Simulation summary

* LaO4SrY (#62): r²SCAN mean atomic volume 15.5 Å3/atom
* Zr26Ni27Sn27 (F-43m): r²SCAN mean atomic volume 19.3 Å3/atom
* AgBiO2PbTe (#129): r2SCAN+rVV10 mean atomic volume 20.4 Å3/atom
* LiMgNiZn3 (#160): HSE06 mean atomic volume 15.1 Å3/atom
* K2O9Si3Ti (#176): HSE06 mean atomic volume 13.3 Å3/atom [measured: volume = 13.16 Å³/atom (diffraction)]
* CsSc6Se8 (P2/m): r²SCAN mean atomic volume 26.1 Å3/atom
* EuNdNi4 (#216): r²SCAN mean atomic volume 15.7 Å3/atom
* MgO4PRb (#62), non-spin-polarized: r²SCAN mean atomic volume 16.5 Å3/atom
* CaMgNO3P (#62): r²SCAN mean atomic volume 12.3 Å3/atom
* AgHgTeI (Pmma): HSE06+D3 mean atomic volume 32.4 Å3/atom
* K2Mo3S4 (R-3): r²SCAN mean atomic volume 22.8 Å3/atom
* CoCu12 (#204): PBEsol mean atomic volume 11.6 Å3/atom
* Sr7Ca2O9 (P2/m): r²SCAN mean atomic volume 16.8 Å3/atom
* Ba3HgNb2O9 (P-3m1): r²SCAN mean atomic volume 14.9 Å3/atom
* Mo2N (#12): r²SCAN mean atomic volume 12.0 Å3/atom [measured: Mo2N (I41/amd): volume = 11.76 Å³/atom (diffraction)]
* Cr2Si2Th (#139): r²SCAN mean atomic volume 17.9 Å3/atom